- Co1 Si1 V1 [F4̄3m]: LDA elastic stiffness c44 113.3 GPa
- As3 Ga1 In2 [P3m1]: PBE elastic stiffness c44 25.31 GPa
- Co3 Ir1 Si4 [R3]: MACE-MPA-0 (machine-learned potential) elastic stiffness c44 116.6 GPa, ν_VRH 0.301, speed of sound (longitudinal, polycrystalline) 6.823 km/s, transverse sound velocity v_t of the polycrystalline aggregate 3.639 km/s, elastic-constant Debye temperature T_D 536.8 K
- Ga4 In4 S3 Se5 [P3m1]: PET-OMat-S+D3(BJ) (machine-learned potential) elastic stiffness c44 8.72 GPa, ν_VRH 0.267
- N2 Sc1 Y1 [P4/mmm]: PET-MAD-S 1.6 (machine-learned potential) elastic stiffness c44 138.1 GPa, ν_VRH 0.172, speed of sound (longitudinal, polycrystalline) 8.187 km/s, transverse sound velocity v_t of the polycrystalline aggregate 5.154 km/s, elastic-constant Debye temperature T_D 715.7 K
- palladium sulfide [P4₂/mmc]: PBE elastic stiffness c44 13.91 GPa, ν_VRH 0.402, speed of sound (longitudinal, polycrystalline) 4.617 km/s, transverse sound velocity v_t of the polycrystalline aggregate 1.867 km/s, elastic-constant Debye temperature T_D 233.7 K
- Cd1 Hg1 Se1 Te1 [P3m1]: PET-OMat-S (machine-learned potential) elastic stiffness c44 11.91 GPa, ν_VRH 0.334, speed of sound (longitudinal, polycrystalline) 2.936 km/s, transverse sound velocity v_t of the polycrystalline aggregate 1.468 km/s, elastic-constant Debye temperature T_D 152.2 K
- BaCa2PbS [P4/mmm]: WC elastic stiffness c44 12.56 GPa
- Co1 Fe2 Pd1 [P4/mmm]: SevenNet-l3i5 (machine-learned potential) (remark: doubtful: it relaxed to a cell whose proportions differ from the given one's by over 8%) elastic stiffness c44 97.91 GPa
- Na5AuSb2 [R-3m]: MACE-MPA-0 (machine-learned potential) elastic stiffness c44 3.35 GPa, ν_VRH 0.350
- fluorite-type CoSi2 [Fm-3m]: PBE elastic stiffness c44 87.06 GPa [observed: C44 = 84 GPa (single crystal, 298 K, ultrasonic)]
- VTaC2 [P-6]: PET-MAD-S 1.6 (machine-learned potential) elastic stiffness c44 119.6 GPa, ν_VRH 0.285, speed of sound (longitudinal, polycrystalline) 6.425 km/s, transverse sound velocity v_t of the polycrystalline aggregate 3.521 km/s, elastic-constant Debye temperature T_D 527.3 K
- Al1 As8 Ga4 In3 [R3m]: LDA elastic stiffness c44 30.87 GPa
- wurtzite indium nitride: rev-vdW-DF2 elastic stiffness c44 44.17 GPa, ν_VRH 0.320, hardness (Vickers, empirical estimate) 7.633 GPa, speed of sound (longitudinal, polycrystalline) 5.373 km/s, transverse sound velocity v_t of the polycrystalline aggregate 2.763 km/s, elastic-constant Debye temperature T_D 364.4 K [observed: Vickers hardness = 11.2 GPa, Debye temperature = 660 K (calorimetric, fit over narrow temperature range, heat capacity Debye fit); InN (P63mc): C44 = 55 GPa (film, grazing-incidence inelastic x-ray scattering)]
- KTiHf2O6 [Fm-3m]: PBE elastic stiffness c44 55.10 GPa, maximum spin magnetic moment on a single atom 1.259 μB, ν_VRH 0.281, speed of sound (longitudinal, polycrystalline) 6.411 km/s, transverse sound velocity v_t of the polycrystalline aggregate 3.538 km/s, elastic-constant Debye temperature T_D 488.5 K
- Hg9 K1 Ni2 [P6/mmm]: MACE-MPA-0 (machine-learned potential) elastic stiffness c44 9.71 GPa